First-principles data

With HSE06 + SOC, we obtain for valence-band holes in full-Heusler Ba2AuSb a maximum power factor per unit relaxation time (PF/τ) for Seebeck magnitudes ≥ 100 μV/K at 300 K of 21 ×10¹⁰ W/(m K² s).
With r2SCAN+U, we obtain for Mg2FePtO6 [#146] (T/K = 600) a cutoff frequency for 50% of the phonon heat transport of 70 cm⁻¹ and a cutoff frequency for 90% of the phonon heat transport of 162 cm⁻¹.
Calculations on BaAsS3 [P21/c] with r2SCAN+rVV10 yield a specific heat c_v at 298 K of 0.368 J/(g K).
Calculations on V2O5 [Cc] with DFT (r2SCAN) (remark: signs depend on the cell's orientation) yield an electronic term of the EO tensor element r33 of -3.04 pm/V, an electronic term of the EO tensor element r11 of -3.41 pm/V, an electronic term of the EO tensor element r42 of -0.78 pm/V, an electronic term of the EO tensor element r62 of -0.78 pm/V, an electronic term of the EO tensor element r51 of -1.03 pm/V and an electronic term of the EO tensor element r31 of 0.80 pm/V.
With DFT (r2SCAN), we obtain for Na2Si2O5 [P21/c] (at 600 K) a κ_L,a of 2.7 W m⁻¹ K⁻¹, a κ_L along b of 3.0 W m⁻¹ K⁻¹ and a lattice thermal conductivity κ_l in the c direction of 1.4 W m⁻¹ K⁻¹.
Calculations on CuAu-ordered Ga2SbAs [#115] with DFT (r2SCAN) yield a Fröhlich-model mass m* of valence-band holes of 0.23 m_0 and a m_e* (Fröhlich model) of 0.030 m_0.
With r2SCAN+rVV10, we obtain for Nb3SeI3Br4 [#156] a vibrational free energy at 50 K of 26 meV atom⁻¹, a vibrational free energy at 100 K of 21 meV atom⁻¹, a vibrational free energy at 200 K of -2 meV atom⁻¹, a vibrational free energy at 298 K of -36 meV atom⁻¹, a vibrational free energy at 600 K of -184 meV atom⁻¹ and a vibrational free energy at 1000 K of -439 meV atom⁻¹.
With DFT (r2SCAN), we obtain for InGaF6 [R-3] a r.m.s. amplitude of thermal vibration of In along the c-axis at T = 298 K of 0.079 Å, a u_rms of In perpendicular to c at 298 K of 0.086 Å, a r.m.s. amplitude of thermal vibration of Ga along the c-axis at T = 298 K of 0.077 Å, a u_rms of Ga perpendicular to c at 298 K of 0.084 Å, a r.m.s. amplitude of thermal vibration of F along the c-axis at T = 298 K of 0.115 Å and a u_rms of F perpendicular to c at 298 K of 0.112 Å.
Calculations on cubic inverse perovskite Ca3GeO with HSE06 + SOC yield an undoped thermopower S at 300 K with relaxation time inversely proportional to the DOS of 160 μV K⁻¹, an undoped thermopower S at 600 K with relaxation time inversely proportional to the DOS of 81 μV K⁻¹ and an undoped thermopower S at 900 K with relaxation time inversely proportional to the DOS of 53 μV K⁻¹.
Calculations on valence-band holes in Na2MgSi5O12 pyroxene with HSE06 + SOC (remark: The holes are so heavy that they may hop rather than move in bands, which the calculation assumes) yield a peak relaxation-time-normalized power factor at 300 K of 5.5 ×10¹⁰ W/(m K² s), a peak relaxation-time-normalized power factor at 600 K of 7.1 ×10¹⁰ W/(m K² s) and a peak relaxation-time-normalized power factor at 900 K of 7.5 ×10¹⁰ W/(m K² s).
With r2SCAN+U, we obtain for VAs2O7 [#4] a specific heat c_v at 298 K of 0.561 J/(g K).
Calculations on Sr2YCu2AlO7 [Ima2] with r2SCAN and HSE06 yield a static dielectric constant of 13.7.
With PBEsol + SOC, we obtain for La2IrIn8 [#123] a ħΩ_p of 4.3 eV, a square root of the mean-square Fermi velocity of 0.64 ×10⁶ m/s, a ħω_ln of 10 meV, an α²F(ω)/ω-weighted RMS phonon energy of 12 meV, a product λ⟨ω²⟩ of electron-phonon coupling strength and mean-square phonon energy of 52 meV² and an energy below which phonons contribute 50% of the EPC constant λ of 10 meV.
Calculations on PbAl2O4 [#40] (T/K = 600) with DFT (r2SCAN) yield a cutoff frequency for 50% of the phonon heat transport in 100 nm grains of 201 cm⁻¹ and a cutoff frequency for 90% of the phonon heat transport in 100 nm grains of 604 cm⁻¹.
Calculations on Sr2InMoO6 [#14] with r2SCAN+U (remark: without LO-TO splitting) yield a maximum zone-center phonon frequency (no LO-TO splitting) of 784 cm⁻¹.
Calculations on CaGaF5 [#15] with DFT (r2SCAN) yield a volume per atom of 14.0 A^3/atom.
With HSE06 + SOC, we obtain for electrons in Pb2ZrTiO6 [Cm] a peak relaxation-time-normalized power factor at 300 K of 8.2 ×10¹⁰ W/(m K² s), a peak relaxation-time-normalized power factor at 600 K of 25 ×10¹⁰ W/(m K² s) and a peak relaxation-time-normalized power factor at 900 K of 41 ×10¹⁰ W/(m K² s).
With DFT (r2SCAN), we obtain for Ca5Al2P6 [#55] a vibrational free energy at 50 K of 42 meV atom⁻¹, a vibrational free energy at 100 K of 40 meV atom⁻¹, a vibrational free energy at 200 K of 27 meV atom⁻¹, a vibrational free energy at 298 K of 5 meV atom⁻¹, a vibrational free energy at 600 K of -105 meV atom⁻¹ and a vibrational free energy at 1000 K of -310 meV atom⁻¹.
Calculations on LiYSiO4 [#14] (T/K = 600) with DFT (r2SCAN) yield a cutoff frequency for 50% of the phonon heat transport of 75 cm⁻¹ and a cutoff frequency for 90% of the phonon heat transport of 195 cm⁻¹.
With r2SCAN+rVV10, we obtain for CrTeSe4 [#10] a net magnetization of 0.36 μB/atom.
With DFT (r2SCAN), we obtain for Sc4InS2 [Cmcm] an intrinsic resistivity at 300 K of 63.0 μΩ·cm.
Calculations on electrons in chalcopyrite CuInS2 [I-42d] with HSE06 + SOC yield a thermoelectric power at 900 K and a carrier density of 1e+18 cm⁻³ of -401 μV K⁻¹, a thermoelectric power at 900 K and a carrier density of 1e+19 cm⁻³ of -214 μV K⁻¹ and a thermoelectric power at 900 K and a carrier density of 1e+20 cm⁻³ of -79 μV K⁻¹.
With PBEsol + SOC, we obtain for Ti7TaC8 [#225] a transition temperature T_c calculated with μ* set to 0.10 of 0.17 K and a transition temperature T_c calculated with μ* set to 0.16 of 0.00 K.
With r2SCAN and r2SCAN+rVV10, we obtain for HfGeTe4 [Cmc21] a static dielectric constant of 16.5.
Calculations on CuPt3O8 [#166] (T/K = 600) with r2SCAN+rVV10 yield a cutoff frequency for 50% of the phonon heat transport of 72 cm⁻¹ and a cutoff frequency for 90% of the phonon heat transport of 190 cm⁻¹.
Calculations on θ-CuAl2 [I4/mcm] (at 600 K) with DFT (r2SCAN) yield a cubic force at classical thermal amplitudes (% of harmonic) of 30, a percent 4-phonon contribution to τ⁻¹ of heat-carrying phonons of 13 and a wave-like tunneling share of κ_L in percent of 10.
With HSE06 + SOC, we obtain for valence-band holes in tetragonal WO3 [#130] a thermoelectric power at 900 K and a carrier density of 1e+18 cm⁻³ of 890 μV K⁻¹, a thermoelectric power at 900 K and a carrier density of 1e+19 cm⁻³ of 692 μV K⁻¹, a thermoelectric power at 900 K and a carrier density of 1e+20 cm⁻³ of 494 μV K⁻¹ and a thermoelectric power at 900 K and a carrier density of 1e+21 cm⁻³ of 295 μV K⁻¹.
Calculations on monoclinic perovskite BiScO3 (T/K = 600) with DFT (r2SCAN) yield a κ_L,a of 1.6 W m⁻¹ K⁻¹, a κ_L along b of 1.4 W m⁻¹ K⁻¹ and a lattice thermal conductivity κ_l in the c direction of 1.5 W m⁻¹ K⁻¹.
Calculations on CaIn2SnO6 [R3] with hybrid DFT (HSE06) yield a clamped-ion dielectric permittivity ε(∞) of 3.84, a n of 1.96, a birefringence magnitude of 0.044, a sub-bandgap reflectance of 0.105 and a high-frequency polarizability α_∞ of 15.1 Å³ per formula unit.
Calculations on LaCuSe2 [P21/c] with DFT (r2SCAN) yield a volume per atom of 23.4 A^3/atom. Measurements on LaCuSe2 (P21/c) find a volume of 23.06 Å³/atom (diffraction).
With DFT (r2SCAN), we obtain for CsTaB2O6 [#31] a calculated direct band gap with SOC of 4.14 eV.
With r2SCAN+rVV10, we obtain for CsGd2Ag3Se5 [#63] an average on-site force constant of Cs of 33 N/m, an average on-site force constant of Ag of 50 N/m, an average on-site force constant of Gd of 105 N/m and an average on-site force constant of Se of 98 N/m.